Calculated properties

[GW (G₀W₀@HSE06)] beta-GaS, +2.4% shear strain between [1-100] and [0001]: calculated band gap = 2.95 eV; vs observed: unstrained GaS (beta polytype, hexagonal, P63/mmc): band gap = 2.59 eV (77 K)
[B3PW91] CaF2 [Pnnm]: calculated band gap = 9.31 eV; vs observed: CaF2 (Fm-3m): band gap = 12.0 eV (approximate value)
[DFT-PBEsol] Li2In2Se3Te [C2]: calculated band gap = 1.45 eV
[hybrid DFT (HSE06)] tetragonal NaBTiO4 [I-4, tetragonal]: calculated band gap = 5.85 eV
[MN15-L] rhombohedral In3AlP3As [R3m, rhombohedral], on the lattice of In3AlP3Sb: calculated band gap = 1.29 eV
[optB88-vdW] 2H-WSe2 [P63/mmc, hexagonal], +4.5% shear strain between [11-20] and [0001]: calculated band gap = 0.99 eV; vs observed: unstrained WSe2 (layer-type, P63/mmc): band gap = 1.2 eV
[r2SCAN+rVV10] rhombohedral ScGaN2 [R-3m, rhombohedral], +1% uniaxial strain along [0001]: calculated band gap = 1.83 eV
[HISS+SOC] trigonal BaPbSO6 [P312, trigonal], on the lattice of RaPbSO6: calculated band gap = 4.08 eV